## ZrMo2O8 (space group C2/c), +1% uniaxial strain along [100]
GGA-PBE results
unit-cell parameter a: 11.61 Å
b lattice parameter: 8.032 Å
lattice parameter c: 7.577 Å
density: 4.594 g/cm^3
mean nearest-neighbor separation: 1.842 Å
minimum distance from Zr to its nearest neighbors: 2.141 Å
experiment: ZrMo2O8 (C2/c): a = 11.424, b = 7.93, c = 7.461 Å (single crystal, 293 K, single-crystal X-ray diffraction, on the paper's own axes); unstrained ZrMo2O8 (monoclinic, C2/c): density = 4.771 g/cm³ (powder, X-ray density, X-ray diffraction)

## galena (PbS)
GGA-PBE results
Poisson's ratio νH in the Hill approximation: 0.260
longitudinal wave speed cL in a polycrystal: 3.571 km s⁻¹
vt (polycrystal): 2.034 km s⁻¹
θD from the mean sound velocity: 224.3 K
experiment: Poisson's ratio = 0.27 (cubic, polycrystal, 293 K), longitudinal speed of sound = 3450 m/s, or 3.45 km/s (300 K, ultrasonic pulse-echo), transverse speed of sound = 2.05 km/s (from the shear modulus and density), Debye temperature = 225 K (NaCl type, calorimetric)

## orthorhombic SeSn (space group #62), +1.5% shear strain between [001] and [100]
HSE results
calculated VBM–CBM gap: 0.96 eV
experiment: unstrained SeSn (orthorhombic GeS type, Pnma): band gap = 0.9 eV

## C4NiTa3 (space group #71)
PET-OMat-S (machine-learned potential) results
enthalpy of formation: -0.18 eV/atom